Simulation summary

PrLuSe3 in Cmcm by hybrid DFT (HSE06) (remark: 4f levels left out) → calculated least direct gap 1.62 eV
tetragonal Nd₁₀OSe₁₄ in I4₁/acd by DFT (PBEsol) (remark: 4f levels left out) → calculated least direct gap 1.33 eV
monoclinic LiSrBO₃ in P2₁/c, geometry optimized with r2SCAN by HLE17 → calculated least direct gap 6.30 eV
monoclinic AlVTe₂O₈ in P2₁/c by hybrid DFT (HSE06) → calculated least direct gap 4.32 eV; vs experimental value: band gap 2.9 eV (UV-vis diffuse reflectance)
Tl4PbTe3 in I4/mcm, on the r2SCAN+rVV10 structure by mBJ → calculated least direct gap 0.44 eV; vs experimental value: band gap 0.19 eV (tetragonal, single crystal, ellipsometry / UV-vis diffuse reflectance)
RbPb2Cl5 in P21/c by HSEsol → calculated least direct gap 4.65 eV; vs experimental value: band gap 4.83 eV (monoclinic)
red bronze KMo3O9 in C2/m, on the r2SCAN+U structure by hybrid DFT (HSE06) → calculated least direct gap 1.12 eV
NaCl-type RbI by AM05 → calculated least direct gap 3.87 eV; vs experimental value: band gap 6.37 eV
ZrSnS3 in Pnma by optB86b-vdW → calculated least direct gap 0.89 eV; vs experimental value: band gap 1.21 eV (powder, optical measurement)
cubic double perovskite Ba₂MgWO₆, geometry optimized with r2SCAN by B3LYP → calculated least direct gap 4.75 eV
KZn4(BO3)3 in P2/c by rev-vdW-DF2 → calculated least direct gap 2.85 eV
tetragonal spinel LiZnNbO₄ by B3LYP → calculated least direct gap 4.97 eV
pyrite-type ZnS₂, geometry optimized with r2SCAN by LAK → calculated least direct gap 2.30 eV
monoclinic NdPO₄ in P2₁/c by DFT (PBEsol) (remark: 4f levels left out) → calculated least direct gap 5.82 eV
tetragonal InAlP₂ in I4̄2d, geometry optimized with r2SCAN by B3LYP → calculated least direct gap 2.95 eV; vs experimental value: Al0.5In0.5P (alloy, F-43m): smallest direct gap 2.61 eV (film, 6e+17 carriers per cm³, p-type cladding layer in laser structure, photoreflectance)
orthorhombic Tb₄GaSbS₉ in Aea2 by HSE06, corrected for spin-orbit coupling (remark: 4f levels left out) → calculated least direct gap 3.10 eV; vs experimental value: band gap 2.44 eV (orthorhombic)
orthorhombic PbVO₃Cl in Pnma, after r2SCAN+rVV10 structural relaxation by B3LYP → calculated least direct gap 3.62 eV; vs experimental value: band gap 2.25 eV (powder, diffuse reflectance)
Tl2Hg3S4 in C2/c by B3LYP (remark: it relaxed far from the starting structure) → calculated least direct gap 3.11 eV
InGaO₃ II, geometry optimized with r2SCAN by G₀W₀@r2SCAN → calculated least direct gap 3.94 eV; vs experimental value: InGaO3 (β-Ga2O3 type, C2/m): band gap 3.3 eV (approximate)
rock-salt BaSe in Fm-3m, on the r2SCAN+rVV10 structure by QSGW with the vertex → calculated least direct gap 3.96 eV; vs experimental value: smallest direct gap 3.66 eV (NaCl structure, 2 K, at X)
melilite-type Sr₂CdGe₂OS₆, geometry optimized with r2SCAN by G₀W₀@r2SCAN, plus r2SCAN's shift by spin-orbit coupling → calculated least direct gap 4.37 eV; vs experimental value: band gap 3.62 eV (tetragonal)
orthorhombic Ba₂BiInSe₅ in Cmc2₁ by revTPSS → calculated least direct gap 1.37 eV
IrS2 in Pnma, on the r2SCAN structure by r2SCANh → calculated least direct gap 1.20 eV; vs experimental value: optical gap 0.9 eV (300 K, direct)
alpha-MnS, geometry optimized with r2SCAN by LC-ωPBE → calculated least direct gap 8.42 eV
ScAlO₃ perovskite by PBE0 → calculated least direct gap 7.54 eV
beta-GeS2 in P21/c, on the r2SCAN+rVV10 structure by G₀W₀@r2SCAN → calculated least direct gap 4.10 eV
monoclinic K₂AgIn₃Se₆ in C2/c, after r2SCAN+rVV10 structural relaxation by HISS → calculated least direct gap 2.49 eV
cubic Mn₃Al₂Si₃O₁₂ in Ia3̄d by hybrid DFT (HSE06) → calculated least direct gap 5.44 eV
Fe2(SeO3)3 in P63/m by PBE0 → calculated least direct gap 4.46 eV
monoclinic Tl₂Hg₃Se₄ in C2/c by LAK → calculated least direct gap 1.89 eV; vs experimental value: optical gap 1.57 eV (at an unstated temperature)
monoclinic K₂CuIn₃Se₆ in C2/c, after r2SCAN+rVV10 structural relaxation by LC-ωPBE → calculated least direct gap 6.44 eV
orthorhombic Rb(H₂SeO₃)(HSeO₃) in P2₁2₁2₁, geometry optimized with r2SCAN by an optimally tuned hybrid with spin-orbit coupling → calculated least direct gap 7.24 eV; vs experimental value: optical gap 4.84 eV (single crystal, 293 K, optical absorption edge)